Crystal, Space group, System, Method, Remark, Result, observed
Sr3NiIrO6, R-3c, -, GGA-PBE, -, largest atomic spin magnetic moment 1.322 Bohr magnetons, "ordered moment = 1.5 μB (rhombohedral chain structure (K4CdCl6-type), for Ni, 2 K, neutron powder diffraction)"
Mn4Co4CN, P4/mmm, at 1.5 GPa, DFT-LDA, -, net magnetic moment μ 0.59 μB/atom, -
TaVC2, P-6m2, at 3 GPa, GGA-PBEsol, -, computed E_g 0.00 eV, -
ScTaAs2I2, "Pm, monoclinic", under 1 GPa, HSEsol, -, computed E_g (direct) 1.344 eV, -
scheelite-type KRuO4, -, -, r²SCAN, doubtful, electronic density of states near the Fermi level (within about 0.4 eV) 0.428 states/eV per atom; spin polarisation near the Fermi level 82.67 %, -
cubic PbZrO3, -, -, HSE06@PBE, -, computed E_g 3.48 eV, -
Bi2TiAlO6, Fm-3m, at 9 GPa, r²SCAN, -, a-axis length 7.605 Å; mass density 8.890 g/cm^3; average nearest-neighbour interatomic distance 2.036 Å; minimum first-shell distance around O 1.864 Å; maximum distance from O to its first-shell neighbors 1.939 Å; (V − V_0)/V_0 -4.034 %, -
AsAl3N4, "P-43m, cubic", -, MACE-MPA-0 (machine-learned potential), -, cell volume per atom 12.1 Å³/atom, -